Simulation summary

formula; space group; experiment; functional; remark; result
K2LiAsI6; R-3; -; r2SCAN+rVV10; -; "field gradient Vzz (I) 48.6 ×10²¹ V/m²; field gradient's asymmetry (I) 0.02; quadrupole coupling size (I) 808 MHz; highest NQR line (I) 242 MHz"
bixbyite Sc2O3; -; bulk modulus 188 GPa (isothermal); DFT-r2SCAN; -; bulk modulus 182 GPa
Li2CoGaF8; Cmmm; -; r2SCAN+U; -; magnetic moment 0.00 μB/atom
C14H16N6O2; Cc; -; r2SCAN+rVV10; -; "electron density of states mass 10 m_e; effective density of conduction states at 300 K 8e+20 per cm³; distance to the next conduction band 0.00 eV; hole mass 11 m_e; hole density of states mass 6.0 m_e; effective density of valence states at 300 K 3.7e+20 per cm³"
Li2ZnCoF6; R3; -; r2SCAN+U; -; "mean Bader charge (Li) 0.92 e; mean Bader charge (Zn) 1.51 e; mean Bader charge (Co) 1.54 e; mean Bader charge (F) -0.82 e"
RbTlZrS3; P21/m; -; DFT-r2SCAN; -; r2SCAN gap without the coupling 1.49 eV
Sr8MgPt2; C2/m; -; DFT-r2SCAN; elastically unstable; density 4.31 g/cm³
FeTe; Cmme; -; r2SCAN+rVV10; -; "hole mass (along b) 0.75 m_e; hole mass (along a) 1.2 m_e; hole mass (along c) 24 m_e"